Calculated properties

As measured, C24H14N2O2S2 (P21/c) has an optical gap of 1.8 eV (film, UV-Vis absorption). We ran rVV10 on monoclinic C$_{24}$H$_{14}$N$_2$O$_2$S$_2$ (P2$_1$/c, #14) and found that its calculated lowest direct bandgap is 0.821 eV. When orthorhombic lead orthogermanate (Pnma, #62) is calculated with SCAN, the calculated lowest direct bandgap is 3.214 eV. When tetragonal Rb$_2$TeCl$_4$Br$_2$ (I4/mmm, #139) (+1.6% strain applied along the [110] axis) is calculated with HSE, the calculated lowest direct bandgap is 3.332 eV and the direction-averaged hole mass m$_h$ (harmonic mean) is 1.367 m₀. When monoclinic Al$_3$GaInY$_2$P$_7$ (Cm, #8) is calculated with LAK, the calculated lowest direct bandgap is 1.932 eV. We ran vdW-DF-C09 on rhombohedral PtSn$_3$S$_7$Te (R3m, #160) (+3% strain applied along the [0001] axis) and found that its calculated lowest direct bandgap is 0.543 eV. We ran HSE on tetragonal NaBSe$_2$ (I-42d, #122) (using the AgBSe$_2$ cell parameters) and found that its calculated lowest direct bandgap is 3.607 eV. We ran GW (G0W0 from r2SCAN) on MgAl10O16 (R3m) and found that its calculated lowest direct bandgap is 7.734 eV. When sinoite (disilicon dinitride oxide) (under +2.4% shear between [100] and [001]) is calculated with GGA-PBEsol, the calculated lowest direct bandgap is 4.918 eV. When rhombohedral carbon dioxide (R-3c, #167) (at p = 4 GPa) is calculated with DSH, the calculated lowest direct bandgap is 12.03 eV. In experiments on Xe (solid, Fm-3m) at ambient pressure, the band gap is 9.33 eV. We ran DSH on cubic xenon (Im-3m, #229) (at p = 4.5 GPa) and found that its calculated lowest direct bandgap is 9.412 eV. When CsCuF6 (R-3) is calculated with RS-DDH, the calculated lowest direct bandgap is 4.874 eV. When spinel cadmium aluminate (Fd-3m, #227) (at p = 4 GPa) is calculated with GW (G0W0 from PBE), the calculated lowest direct bandgap is 4.915 eV. When YGa6As7 (R3m) is calculated with GGA-PBEsol, the calculated lowest direct bandgap is 0.350 eV. We ran BLYP on monoclinic InSc$_6$YN$_8$ (C2/m, #12) (biaxial ε$_∥$ = +1%, (001) plane) and found that its calculated lowest direct bandgap is 0.516 eV. We ran GW (G0W0 from r2SCAN) on monoclinic silver pyrosilicate (C2/m, #12) and found that its calculated lowest direct bandgap is 1.407 eV. We ran HSE on orthorhombic AgCNS (biaxial ε$_∥$ = +2%, (001) plane) and found that its calculated lowest direct bandgap is 3.524 eV.